Calculations on CsSrClI2 (space group P4/mmm) with MACE-MPA-0 (machine-learned potential) yield a modulus of rigidity (Hill average) of 6.83 GPa, a VRH-averaged elastic modulus E of 17.53 GPa, a stiffness matrix element C11 of 31.00 GPa, a stiffness matrix element C12 of 3.64 GPa, a stiffness matrix element C13 of 2.70 GPa and a stiffness matrix element C33 of 42.67 GPa.
With GGA-PBEsol, we obtain for LiCoSc₂ (space group Fm3̄m, cubic) (at the lattice parameters of LiRhSc₂) (remark: doubtful: differences from other cells or methods may come from unequal k-meshes, smearings or other settings) a lowest ω_opt(Γ) (< 0 if imaginary) of 137.1 cm-1.
With GFN1-xTB (tight binding), we obtain for ordered Ge₀.₁₂₅Si₀.₈₇₅C (space group P3m1, trigonal) a hole effective mass m_h* harmonically averaged over directions of 1.042 m_0.
With DFT-LDA, we obtain for Ti₃Mo₃C₄Si₂ (space group P3m1, trigonal) a D(E) averaged from about 0.4 eV below to about 0.4 eV above E_F of 0.500 states/eV per atom.
In the lab, unstrained PdSe2 (distorted pyrite-type orthorhombic, Pbca) shows a density of 6.77 g/cm³. Calculations on pyrite-type palladium diselenide (+3% (001) biaxial strain) with rVV10 yield a ρ_calc of 6.741 g/cc, an average nearest-neighbor distance of 2.503 Å, a minimum first-shell distance around Se of 2.460 Å, a maximum distance from Se to its first-shell neighbors of 2.733 Å and an out-of-plane strain normal to (001) of -3.447 %.
Calculations on Zn5SSe2Te2 (space group R3m) with PBE+D3(BJ) (remark: doubtful: it includes the strain energy of another functional's geometry) yield a ΔH_f of -0.60 eV atom⁻¹.
With GGA-PBE, we obtain for YInB₂N₄ (space group Cm, monoclinic) a lowest ω_opt(Γ) (< 0 if imaginary) of 69.00 cm-1.
When NiWO4 (P2/c) is measured, a = 4.6, b = 5.666, c = 4.912 Å (powder X-ray diffraction, on the paper's own axes). Calculations on nickel(II) tungstate (space group P2/c, monoclinic) (under uniaxial strain of -0.75% in the [001] direction) with GGA-PBEsol yield a unit cell dimension a of 4.542 Å, a b-axis length of 5.639 Å, a c-axis length of 4.856 Å, a ρ_calc of 8.184 g/cc, an average nearest-neighbor distance of 1.875 Å and a minimum first-shell distance around W of 1.811 Å.
With GGA-PBE, we obtain for Mn₃Ge (space group P6₃/mmc, hexagonal) an atomic volume of 12.0 Å³ per atom.
With PBE+D3(BJ), we obtain for TiMoS2Se2 (space group P3m1) (on the lattice of WMoS2Se2) an average nearest-neighbor distance of 2.436 Å and a mean distance d_avg of the 6 nearest atoms from the Ti site of 2.457 Å.
As measured, PbTiO3 (P4mm) has a volume of 12.68 Å³/atom (298 K, diffraction). Calculations on tetragonal PTO with GGA-PBEsol yield an atomic volume of 12.6 Å³ per atom.
With GGA-PBEsol, we obtain for SnGeSi3 (space group Cm) (remark: doubtful: the gap is so narrow that the bands may be inverted) a hole effective mass m_h* harmonically averaged over directions of 0.139 m_0.
As measured, Mg0.5Zn0.5O (alloy) has a band gap of 4.5 eV (film). With HSE06@PBE, we obtain for ordered Mg₀.₅Zn₀.₅O (space group R3m, rhombohedral) a computed energy gap of 3.46 eV.
Calculations on InGa₂P₃ (space group Imm2, orthorhombic) with HSE06@PBE yield a computed min. direct gap of 2.088 eV.
Calculations on Re4S5Se3 (space group P3m1) with PBE+D3(BJ) yield a ΔH_f of -0.27 eV atom⁻¹.
Measurements on SiO2 (P3221) find a shear modulus of 29.47 GPa (quartz, single crystal, AT-cut plate, thickness-shear mode), a Young's modulus of 76 GPa (quartz, single crystal, whisker, along whisker axis), a C11 of 86.7 GPa (quartz, single crystal, 293 K), a C12 of 6.9 GPa (α-quartz, single crystal), a C13 of 12 GPa (α quartz, single crystal) and a C33 of 106.1 GPa (α (trigonal), single crystal, 298 K). Calculations on alpha-quartz SiO2 (space group P3221) with rigid-ion Morse (force field) yield a modulus of rigidity (Hill average) of 40.71 GPa, a VRH-averaged elastic modulus E of 90.01 GPa, a stiffness matrix element C11 of 86.54 GPa, a stiffness matrix element C12 of 8.80 GPa, a stiffness matrix element C13 of 11.79 GPa and a stiffness matrix element C33 of 106.3 GPa.
In experiments on unstrained InSe (phase not stated), the band gap is 1.25 eV. Calculations on monoclinic indium monoselenide (+1.5% (010) biaxial strain) with PBE+D3 (remark: doubtful: it relaxed to a cell whose proportions differ from the given one's by over 8%) yield a computed energy gap of 1.04 eV.
Measurements on VN (Fm-3m) find a volume of 8.77 Å³/atom (diffraction). With GGA-PBE, we obtain for WC-type vanadium mononitride an atomic volume of 8.6 Å³ per atom.
Calculations on YSc₂N₃ (space group I4/mmm, tetragonal) (+0.8% (001) biaxial strain) with rev-vdW-DF2 yield a lowest ω_opt(Γ) (< 0 if imaginary) of 157.2 cm-1.
Calculations on ZnSnSb2 (space group I-42d) (+1.6% uniaxial strain along [001]) with GGA-PBEsol yield a lowest ω_opt(Γ) (< 0 if imaginary) of 43.87 cm-1.
With MACE-MPA-0 (machine-learned potential), we obtain for ScTaB₄ (space group Pmmm, orthorhombic) a lowest ω_opt(Γ) (< 0 if imaginary) of 191.5 cm-1.
Calculations on In2GaAlO6 (space group P-6m2) (-2.25% biaxial strain in the (0001) plane) with GGA-PBEsol yield a unit cell dimension a of 3.215 Å, a c-axis length of 12.20 Å, a ρ_calc of 6.422 g/cc, an average nearest-neighbor distance of 1.952 Å, a minimum first-shell distance around Al of 1.856 Å and a maximum distance from Al to its first-shell neighbors of 1.894 Å.
With revPBE, we obtain for ordered LiCl₀.₇₅Br₀.₂₅ (space group Cmmm, orthorhombic) an atomic volume of 19.1 Å³ per atom.
With MACE-MPA-0 (machine-learned potential), we obtain for Cs₂AuAsI₆ (space group P4/mmm, tetragonal) a lowest ω_opt(Γ) (< 0 if imaginary) of -48.56 cm-1.